| crystal | symmetry | case | method | remark | result | experiment |
|---|---|---|---|---|---|---|
| fluorite-type cobalt disilicide | - | [110]–[001] shear strain: +2.25% | DFT-PBE | - | D(E) averaged from about 0.2 eV below to about 0.2 eV above E_F 0.353 states/eV per atom; Fermi velocity averaged over the Fermi surface 7.251 10⁵ m/s; strain-induced change in total energy 1.944 meV/atom; tangential stress 2.090 GPa | - |
| BaGeMoO6 | P312, #149 | - | rVV10 | - | average volume per atom 15.0 Å³/atom | - |
| InGaPAs | Pmm2, #25 | - | PW91 | doubtful: the gap is so narrow that the bands may be crossed or inverted | calculated E_g (direct) 0.073 eV | - |
| YGa2Al3N6 | P3m1 | - | PBE+SOC | - | electron effective mass m* 0.25 m₀ | - |
| intermetallic TiTaAg2 | P4/mmm, #123 | - | DFT-PBEsol | - | magnetic moment per atom 0.00 μ_B/atom | - |
| SnSi7 | Pm | - | PET-OMat-S (machine-learned potential) | - | G_Hill 50.05 GPa; VRH Young's modulus 123.4 GPa; ν (Hill average) 0.232; empirical-model Hv 7.558 GPa; speed of sound (longitudinal, polycrystalline) 6.956 km/s; transverse sound velocity v_t of the polycrystalline aggregate 4.108 km/s | - |
| AlGaO3 (aluminum gallium oxide) | R3c, #161 | (11-20)-plane biaxial strain: +2%, cell clamped out of plane | DFT-PBEsol | without LO-TO splitting | highest optical phonon frequency at Γ 666 cm^-1 | - |
| Sr2PtO2S2 | Imm2, #44 | - | DFT-PBE | - | calculated energy band gap 0.00 eV | - |
| In | Fm-3m | - | PET-OMat-S (machine-learned potential) | - | elastic stiffness constant C11 26.83 GPa; elastic stiffness constant C12 38.37 GPa; elastic stiffness constant C44 21.05 GPa | - |
| Cd5SeTe4 | C2/m, #12 | - | DFT-PBE | - | D(E) averaged from about 0.2 eV below to about 0.2 eV above E_F 0.316 states/eV per atom | - |
| Co2Cu3Al5 | P4/mmm | - | DFT-PBE | without LO-TO splitting | highest optical phonon frequency at Γ 383 cm^-1 | - |
| ZrTi3Si4 | Pmmm | - | PET-MAD-S 1.6 (machine-learned potential) | without LO-TO splitting | highest optical phonon frequency at Γ 387 cm^-1 | - |
| KMgSb (potassium magnesium antimonide) | P4/nmm, #129 | biaxial ε_∥ = -1.5%, (001) plane | DFT (LDA) | - | static dielectric constant κ 11.9 | - |
| Hf4C3N | Pm-3m | - | SevenNet-0 (machine-learned potential) | - | E_f -1.24 eV/atom | - |
| HfZrTi2O8 (hafnium zirconium titanium oxide) | Imm2, #44 | - | DFT-PBEsol | - | longest Hf–neighbour distance in the first coordination sphere 2.085 Å | - |
| C | - | sheet, +1% uniaxial strain in its plane, at right angles to a shortest lattice vector | PET-OMAD-S (machine-learned potential) | without LO-TO splitting | highest optical phonon frequency at Γ 1559 cm^-1 | - |
| NaAgCl2 | P4/mmm | +2.4% biaxial strain in the (110) plane | SevenNet-l3i5 (machine-learned potential) | - | average volume per atom 23.0 Å³/atom | - |
| K2CuAs (potassium copper arsenide) | Cmcm, #63 | at 4.5 gigapascals | DFT-PBE | - | cell parameter a 9.618 Å; length of lattice vector b 7.378 Å; cell length c 5.575 Å; density 3.638 g/cc; average nearest-neighbour interatomic distance 2.791 Å; min. Cu–1NN distance 2.325 Å | - |
| HfZr3Se8 (hafnium zirconium selenide) | P-43m, #215 | - | DFT-PBEsol | - | E_f -1.10 eV/atom | - |
| SrPbZrHfO6 | I-4, #82 | - | DFT-r2SCAN | doubtful | hole eff. mass (directional harmonic avg.) 1.633 m₀ | - |
| sodium bismuth titanate (NaBiTi2O6) | P4mm, #99 | at 4 gigapascals | HSEsol | - | calculated energy band gap 3.70 eV | Bi0.5Na0.5TiO3 (rhombohedral perovskite, R3c) at ambient pressure: band gap 3.3 eV |
| VOCl | Pmmn | +2.25% biaxial strain in the (001) plane | rVV10 | without LO-TO splitting | highest optical phonon frequency at Γ 550 cm^-1 | - |
| L12 Pd3Fe | Pm-3m | - | SCAN | - | D(E) averaged from about 0.2 eV below to about 0.2 eV above E_F 0.589 states/eV per atom; Fermi velocity averaged over the Fermi surface 3.768 10⁵ m/s; spin polarization near E_F -52.72 %; maximum site-projected spin moment 3.504 Bohr magnetons | ordered moment 3.1 μB (Cu3Au type, for Fe, atomically ordered, neutron diffraction) |
| Zn2GeSiN4 | Pc, #7 | ε_[001] = -1.2%, uniaxial | PET-MAD-S 1.6 (machine-learned potential) | - | average volume per atom 10.7 Å³/atom | - |